First-principles data

Q: What does DFT-HSE06 give for BaSb2B2O7 (R32)?
A: The atomic volume is 13.8 Å3/atom.

Task: estimate the MACE-MPA-0 (machine-learned potential) result for CoAgAl2 (#67).
Answer: atomic volume 14.1 Å3/atom

Q: What does MACE-MPA-0 (machine-learned potential) give for Pb4HgSe5 (C2/m)?
A: The atomic volume is 29.1 Å3/atom.

Q: What does DFT-PBEsol give for KF (#221)?
A: The atomic volume is 16.1 Å3/atom.
In the lab, KF (Fm-3m) shows a volume of 19.11 Å³/atom (diffraction).

Q: What does SevenNet-0 (machine-learned potential) give for NiAu2Zn3 (P4/mmm) (remark: doubtful: it relaxed to a cell whose proportions differ from the given one's by over 8%)?
A: The atomic volume is 14.8 Å3/atom.

Task: estimate the DFT-PBEsol result for MgCd3Sn2O8 (Pm).
Answer: atomic volume 12.2 Å3/atom

Task: estimate the DFT-PBEsol result for Mg4AuCu2Ga (#12).
Answer: atomic volume 16.4 Å3/atom

Task: estimate the DFT-r2SCAN result for PdCu8 (#139).
Answer: atomic volume 11.9 Å3/atom

Q: What does DFT-PBEsol give for WMoSn (#139)?
A: The atomic volume is 18.4 Å3/atom.

Q: What does PET-MAD-S 1.6 (machine-learned potential) give for ScZr3In3 (#176)?
A: The atomic volume is 22.8 Å3/atom.

Task: estimate the MACE-MPA-0 (machine-learned potential) result for CaH2PbO2Br2 (#8).
Answer: atomic volume 19.2 Å3/atom

Task: estimate the DFT-PBEsol result for ordered Cs0.5Na0.5CdSb (#164).
Answer: atomic volume 31.5 Å3/atom

Task: estimate the DFT-PBEsol result for MnFe2ZnN (#123).
Answer: atomic volume 10.2 Å3/atom

Q: What does PBEsol+D3(BJ)-ATM give for ordered Hf1.5Ti0.5IrAl8 (#107)?
A: The atomic volume is 16.1 Å3/atom.

Q: What does SevenNet-0 (machine-learned potential) give for ordered Ba2NCl0.5I0.5 (#12)?
A: The atomic volume is 30.5 Å3/atom.

Task: estimate the rMS-RPBEl result for ordered PuSe0.5S0.5 (#123).
Answer: atomic volume 23.3 Å3/atom

Task: estimate the DFT-r2SCAN result for Lu3Te2SeH3 (#155).
Answer: atomic volume 17.5 Å3/atom

Task: estimate the DFT-r2SCAN result for La3Rh2NiSn3 (#189).
Answer: atomic volume 22.6 Å3/atom

Q: What does PET-OMat-S (machine-learned potential) give for CoPt2Cu (R3m)?
A: The atomic volume is 13.8 Å3/atom.

Task: estimate the DFT-HSE06 result for Mg3S2Se (#71).
Answer: atomic volume 18.5 Å3/atom

Q: What does SevenNet-l3i5 (machine-learned potential) give for Ta2Nb2Ru (#139)?
A: The atomic volume is 17.3 Å3/atom.

Q: What does DFT-r2SCAN give for NiAs-type AlP (P63/mmc)?
A: The atomic volume is 15.9 Å3/atom.

Task: estimate the DFT-r2SCAN result for PdNiGe (#129).
Answer: atomic volume 13.5 Å3/atom

Task: estimate the DFT-PBEsol result for HfTaN (#129).
Answer: atomic volume 13.8 Å3/atom

Task: estimate the PET-OMAD-S (machine-learned potential) result for CaY2HfP4 (P2/m).
Answer: atomic volume 21.0 Å3/atom

Q: What does DFT-r2SCAN give for ordered Mg0.25Zn0.25Cd0.25Hg0.25Te (#82)?
A: The atomic volume is 33.0 Å3/atom.

Q: What does EAM (force field) give for FeCo4Ni4 (#139)?
A: The atomic volume is 11.1 Å3/atom.

Q: What does vdW-DF2 give for In3Al6BC2 (#12)?
A: The atomic volume is 18.1 Å3/atom.

Task: estimate the DFT-PBEsol result for Hf2Ga5 (#127).
Answer: atomic volume 18.0 Å3/atom

Q: What does PET-OMAD-S (machine-learned potential) give for ScHfZr2 (#62)?
A: The atomic volume is 22.3 Å3/atom.

Q: What does DFT-PBEsol give for NaAlPo2 (#140)?
A: The atomic volume is 30.2 Å3/atom.

Task: estimate the DFT-r2SCAN result for Be8Se5O3 (#8).
Answer: atomic volume 12.9 Å3/atom